DFT results

Calculations on the potassium copper oxide KCu3O2 in R-3m with DFT-PBEsol (remark: doubtful) yield a lattice parameter c of 9.018 Å and an average K-site bond length (2 nearest neighbors) of 2.568 Å.

Calculations on the europium iron oxide Eu3FeO in Pm-3m with SevenNet-0 (machine-learned potential) yield a compression modulus of 43 GPa.

With DFT-r2SCAN, we obtain for TiRuIrAl intermetallic in P4mm a lowest optical phonon frequency at Γ (imaginary shown as negative) of 145.7 1/cm.

Experiment gives CdSe (P63mc) a volume of 28.05 Å³/atom (diffraction). With DFT-PBE, we obtain for CdSe (cadmium selenide) in Fm-3m a volume of 23 A^3/atom.

Calculations on Pb2CuWO6 in I4/m (+3% uniaxial strain along [001]) with DFT-PBEsol yield a lattice constant a of 5.293 Å, a lattice parameter c of 9.142 Å, a calculated density of 9.825 g/cm^3, a mean NN distance of 2.077 Å, a shortest Cu–neighbor distance in the first coordination shell of 1.930 Å and a maximum distance from Cu to its first-shell neighbors of 1.930 Å.

Calculations on the platinum nickel silicide PtNi3Si4 in P4mm with DFT-r2SCAN yield a DOS within ~0.2 eV of E_F of 0.287 states/eV per atom.

With DFT (LDA), we obtain for fluorite-type nickel disilicide a compression modulus of 167 GPa.

Calculations on In2Al5AsSb4P2 in Cm (uniaxial strain ε = +1% along [100]) with MACE-MPA-0 (machine-learned potential) yield a volume of 27 A^3/atom.

With DFT (LDA), we obtain for the tungsten molybdenum nitride WMoN2 in P-3m1 (+2% biaxial strain parallel to (0001)) a DOS within ~0.2 eV of E_F of 0.454 states/eV per atom and an average electron speed at the Fermi level of 6.998 10⁵ m/s.

With DFT-PBE, we obtain for the thallium manganese cobalt bromide Tl2MnCoBr6 in P-3m1 (+2.25% biaxial strain parallel to (0001), zero out-of-plane strain) a magnetic moment of 0.8 μB per atom.

Calculations on SnSi2O6 in C2 with DFT-PBE yield a lattice constant a of 9.363 Å, a lattice constant b of 4.964 Å, a lattice parameter c of 5.766 Å, a calculated density of 3.358 g/cm^3, a mean NN distance of 1.669 Å and a lattice angle β of the conventional cell of 90.74 degrees.

With r²SCAN+D3(BJ), we obtain for the magnesium tin oxide MgSn5O6 in P4mm (+1.6% biaxial strain parallel to (001)) a lattice constant a of 3.881 Å, a lattice parameter c of 14.02 Å, a calculated density of 5.615 g/cm^3, a mean NN distance of 2.171 Å, a shortest Sn–neighbor distance in the first coordination shell of 2.216 Å and a maximum distance from Sn to its first-shell neighbors of 2.261 Å.